We ran DFT-r2SCAN on a (10-10) slab of InCuSc in P-62m (12.7 Å thick film) and found that its mean density of states in a window of roughly ±0.2 eV centred on EF is 0.549 states/eV per atom. We ran DFT-PBEsol on the (001) surface of RbHgSbSe3 in P21/c (8.4 Å film) and found that its computed band-gap energy is 1.50 eV. In the lab, bulk RbHgSbSe3 (P21/c) shows an optical gap of 1.7 eV (roughly, at an unstated temperature, by diffuse reflectance). When Bi5SbSe2Te7 in P1 is calculated with TASK, the computed widest gap in the density of states around EF is 0.889 eV and the computed energy gap between occupied and unoccupied states is 0.889 eV. We ran DFT-r2SCAN on substitutional aluminum on the copper site in Ni2CuTeO6 in R3 (1 of 4 replaced) (remark: doubtful) and found that its unit-cell edge length a is 5.104 Å, its c lattice constant is 13.79 Å, its average of the 3 shortest interatomic distances from the doping site is 1.892 Å and its ΔV/V (per-atom volumes) is -0.632 %. When a (110) slab of Al3Ga7 in C2/m (3.8 Å thick film) is calculated with r²SCAN+D4, the surface energy per unit area is 0.84 J m⁻². We ran DFT-HSE06 on a (110) slab of Pt5Co3 in P4/mmm (9.5 Å thick film) and found that its computed band-gap energy is 0.00 eV. We ran DFT-PBEsol on a (10-11) slab of Ce2SeF4 in R-3m (3.5 Å thick film) and found that its magnetization M is 0.29 μ_B/atom. We ran SCAN+rVV10 on a (100) slab of ZrSc2YSb2 in I4mm (6.2 Å thick film) and found that its mean density of states in a window of roughly ±0.2 eV centred on EF is 1.003 states/eV per atom. We ran DFT-r2SCAN on a neutral vacancy on the indium sublattice (site 8 of 8) in a sheet of In4Se3S (32-atom supercell, referenced to the pure elements) (remark: doubtful: the cells may differ in a second way, such as a distortion that only some of them made, so their differences needn't come from the stated change) and found that its defect formation energy is 2.82 eV. When a (010) slab of RbBr2Cl in Cm (10.2 Å thick film) is calculated with DFT-r2SCAN, the IP is 6.60 eV. When In3AuSr2 in Cm is calculated with DFT-HSE06, the computed band-gap energy is 0.00 eV. When Ni2MnPt6Fe3 in C2/m is calculated with MACE-MPA-0 (machine-learned potential) (remark: not the ground state), the polycrystalline transverse sound velocity is 2.342 km s⁻¹ and the Debye temperature derived from elastic moduli is 323.9 K.